At the r2SCAN+rVV10 level, RuRbIF₅ (space group P2₁/m) shows a heat of formation of -2.09 eV atom⁻¹.
At the DFT (r2SCAN) level, CdTiO3 (space group Pna21) shows a heat of formation of -2.52 eV atom⁻¹. Experimentally, CdTiO3 (R-3) has a formation enthalpy of -1231 kJ/mol (298 K, Barin's thermochemical tables).
At the DFT (r2SCAN) level, BeCa₃SiN₄ (space group C2) shows a heat of formation of -1.27 eV atom⁻¹.
At the DFT (r2SCAN) level, YTm₃C₂O₂ (space group R3m) shows a heat of formation of -2.03 eV atom⁻¹.
At the rev-vdW-DF2 level, MgBi₂Te₄ (space group R3̄m) shows a heat of formation of -0.40 eV atom⁻¹.
At the r2SCAN+U level, CoNiLi₃O₅ (space group P1̄) shows a heat of formation of -1.61 eV atom⁻¹.
According to r2SCAN+rVV10, Sc₂CH₂ (space group P3̄m1) has a heat of formation of -0.77 eV atom⁻¹.
According to DFT (r2SCAN), RhRb₂Cs (space group Fm3̄m) has a heat of formation of 0.62 eV atom⁻¹.
At the DFT (r2SCAN) level, Fe3O4F (space group Cc) shows a heat of formation of -1.78 eV atom⁻¹.
According to DFT (r2SCAN), AlBeBC₂ (space group P2/m) has a heat of formation of -0.06 eV atom⁻¹.
According to DFT (r2SCAN), Zr₂CuAgS₄ (space group C2/m) has a heat of formation of -1.15 eV atom⁻¹.
According to DFT (r2SCAN), RhMgB (space group F4̄3m) has a heat of formation of 0.38 eV atom⁻¹.
At the DFT (r2SCAN) level, Na2Br3Cl (space group R-3m) shows a heat of formation of -1.26 eV atom⁻¹.
According to DFT (r2SCAN), Mn₂BaH₂ (space group C2/m) has a heat of formation of 0.10 eV atom⁻¹.
At the r2SCANh level, KMnO2 (space group Pmmn) shows a heat of formation of -1.97 eV atom⁻¹.
At the DFT (r2SCAN) level, Re₄V₃Ta (space group Im3̄m) shows a heat of formation of -0.41 eV atom⁻¹.
According to DFT (r2SCAN), Yb₂SiO₄ (space group Fddd) has a heat of formation of -3.21 eV atom⁻¹.
According to DFT (r2SCAN), Nb₃MgS₆ (space group R3̄) has a heat of formation of -1.27 eV atom⁻¹.
According to r2SCAN+rVV10, 6R-lead iodide has a heat of formation of -0.73 eV atom⁻¹. Measurements on PbI2 (P-3m1) find a formation enthalpy of -175.48 kJ/mol (298 K).
According to DFT (r2SCAN), silver hexacyanocobaltate (space group P3̄1m) has a heat of formation of 0.36 eV atom⁻¹.
At the r2SCAN+rVV10 level, CrBa₂CsTe₅ (space group Amm2) shows a heat of formation of -1.27 eV atom⁻¹.
At the r2SCAN+U level, MnBa₂SiO₆ (space group P2₁) shows a heat of formation of -2.89 eV atom⁻¹.
According to r2SCAN+D4, hexagonal silver oxide has a heat of formation of -0.08 eV atom⁻¹. In the lab, Ag2O (Pn-3m) shows a formation enthalpy of -31 kJ/mol (298 K, Kubaschewski thermochemical tables).
At the r2SCAN+rVV10 level, NH3BH3 (space group Pmn21) shows a heat of formation of -0.31 eV atom⁻¹.
At the DFT-PBE level, TlCsSe (space group P6₃mc) shows a heat of formation of -0.75 eV atom⁻¹.
At the hybrid DFT (HSE06) level, Lu3O4Cl (space group P4/mmm) shows a heat of formation of -3.28 eV atom⁻¹.
At the DFT (r2SCAN) level, monoclinic double perovskite NbYbSr₂O₆ shows a heat of formation of -3.29 eV atom⁻¹.
At the HSEsol level, BaCsBr₃ (space group R3̄) shows a heat of formation of -2.22 eV atom⁻¹.
According to r2SCAN+rVV10, cesium tellurite (space group P321) has a heat of formation of -1.67 eV atom⁻¹.
According to r2SCAN+rVV10, SnTl₂Sb₂Se₆ (space group P3̄) has a heat of formation of -0.39 eV atom⁻¹.
At the r2SCAN+U level, ReMnRbCl₇ (space group P3m1) shows a heat of formation of -1.33 eV atom⁻¹.
According to r2SCAN+rVV10, AuInTe2 (space group Ibam) has a heat of formation of -0.27 eV atom⁻¹.